- ordered W0.5Mo0.5N (P-3m1), +3.6% equibiaxial strain in (0001): DFT-PBEsol volume 10 Å³/atom
- GeSiW (I4mm): DFT-PBE density of states within about 0.2 eV of the Fermi level 0.179 states/eV per atom, mean Fermi velocity 4.717 10⁵ m/s
- PtNiSi2 (Pmc21), -2.4% uniaxial strain along [010]: PET-OMAD-S (machine-learned potential) volume 13 Å³/atom
- GeSiSn2Te8 (Pmmm): DFT-PBE energy of formation 0.2 eV/atom
- ordered CdS0.5Te0.5 (R-3m): DFT-PBEsol volume 23 Å³/atom
- BiHf2KO6 (Amm2), P = 5 GPa: DFT (r2SCAN) mean electron mass 1.10 m_e
- Ba2O8Si2Zr (P4bm): DFT-PBE mean electron mass 0.50 m_e
- K4ZnBiAs (R3m): DFT-PBE (remark: doubtful) hole mass (harmonic mean over directions) 1.520 m_e
- In2Al3P2As3 (R3m): AM05 hole mass (harmonic mean over directions) 0.219 m_e
- Li3In2CoO6 (C2/m): LAK (remark: doubtful: it includes the strain energy of another functional's geometry) energy of formation -2.0 eV/atom
- zinc blende AlAs, -1% equibiaxial strain in (001): HSE06@PBE theoretical smallest direct gap 2.852 eV; vs measured: unstrained AlAs (zincblende, F-43m): smallest direct gap 2.95 eV (300 K)
- ordered Cd0.5Hg0.5Se (P3m1), -1.5% equibiaxial strain in (11-20): DFT-PBEsol theoretical band gap 0.0 eV
- zinc blende HgSe (F-43m), -2.4% equibiaxial strain in (111): Stillinger-Weber (force field) (remark: without LO-TO splitting) top optical phonon 223 cm-1; vs measured: unstrained HgSe (F-43m): highest zone-centre phonon 133 cm⁻¹ (90 K, Raman scattering)
- Zr2WMoS8 (Pm), +3% biaxial strain in the (001) plane: PBE+D3(BJ) longest distance from Zr to its first shell of neighbours 2.638 Å, strain normal to the (001) plane -1.580 %
- CoGeNiSi (P21), +2% (001) biaxial strain, out-of-plane dimension fixed: DFT-PBEsol density of states within about 0.2 eV of the Fermi level 0.477 states/eV per atom, mean in-plane stress, positive in tension 7.472 GPa
- AlGaIn2O6 (P-6m2), +1% (0001) biaxial strain, out-of-plane dimension fixed: HSE06@PBE theoretical band gap 3.3 eV
- Al2CaHfO6 (R32), P = 2.5 GPa: DFT (LDA) theoretical smallest direct gap 3.935 eV
- rock salt LaTe: DFT-PBEsol volume 33 Å³/atom; vs measured: volume 33.11 Å³/atom (diffraction)
- Cu2Pt (C2/m): EAM (force field) volume 12 Å³/atom
- CuPt-ordered GaAs0.5Sb0.5 (R3m): DFT (LDA) (remark: doubtful) density of states within about 0.2 eV of the Fermi level 0.021 states/eV per atom
- CoNi2PtSi4 (P21/m), -1.6% equibiaxial strain in (001): LDA (VWN) density of states within about 0.4 eV of the Fermi level 0.313 states/eV per atom
- AlGaIn2S6 (R3): DFT-PBE shear modulus (Hill average) 29.57 GPa, Young's modulus (Hill average) 78.86 GPa, elastic constant C11 131.7 GPa, elastic constant C12 67.85 GPa, elastic constant C13 46.13 GPa
- Cu3Ni3Sn2 (Pmm2), +2% equibiaxial strain in (100): DFT (r2SCAN) lattice constant a 4.189 Å, lattice constant b 5.484 Å, lattice constant c 4.701 Å, density 9.290 g/cm³, mean distance to the nearest neighbour 2.582 Å, shortest distance from Ni to its first shell of neighbours 2.573 Å
- L12 FeNi3 (Pm-3m), in the Ni3Al lattice: DFT-PBEsol mean distance to the nearest neighbour 2.488 Å, mean distance from the Fe site to its 12 nearest neighbours 2.488 Å